DFT results

AgAu3In4O8 [Imm2, #44] by MACE-MPA-0 (machine-learned potential) => volume 16 Å³/atom
SrMg2Au2Pb2 [R-3m, #166], at the lattice parameters of SrMg2Au2Sn2 by optB88-vdW => electronic DOS in a window of about ±0.2 eV centered on the Fermi energy 0.308 states/eV per atom
cubic SrTiO3 [Pm-3m], -2.4% biaxial strain in the (111) plane by GW (G0W0 from r2SCAN) => computed lowest direct band-gap energy E_dir 3.737 eV; vs experimental value: unstrained SrTiO3 (perovskite, Pm-3m): smallest direct gap 3.75 eV (ellipsometry)
XeC2O4F2 [C2/m] by rVV10 => CBM effective mass 2.28 m0
MgVN2 [P63/mmc, #194], at the lattice parameters of MgMoN2 by MS2 => electronic DOS in a window of about ±0.2 eV centered on the Fermi energy 0.149 states/eV per atom, electron spin polarization in an energy window around E_F -67.25 %, largest local spin magnetic moment μ_spin 0.932 μ_B
CaPdSnGe [R3m] by PET-MAD-S 1.6 (machine-learned potential) => elastic modulus C44 14.43 GPa, ν_VRH 0.407, speed of sound (longitudinal, polycrystalline) 3.623 km/s, transverse elastic wave velocity in the polycrystal 1.433 km/s, θ_D from elastic constants 168.1 K
Cd5OTe4 [I-4m2, #119] by HSE06 => computed band gap E_g 1.2 eV
LuVPO [Pmma, #51] by r²SCAN => computed band gap E_g 0.4 eV
Nb2WCo4Ag [Pmmm, #47], +3% strain applied along the [100] axis by PBEsol => computed band gap E_g 0.0 eV
ErOs2 [Fd-3m] by PET-OMat-S (machine-learned potential) (remark: without LO-TO splitting) => highest phonon wavenumber at q = 0 (without LO–TO splitting) 219 cm-1
Pd3InSn2 [P4mm] by rev-vdW-DF2 => electronic DOS in a window of about ±0.2 eV centered on the Fermi energy 0.265 states/eV per atom
LaZrSbO6 [P312] by r²SCAN => Voigt–Reuss–Hill shear modulus 55.76 GPa, VRH-averaged elastic modulus E 147.4 GPa, elastic modulus C11 257.5 GPa, elastic modulus C12 130.1 GPa, elastic modulus C13 95.06 GPa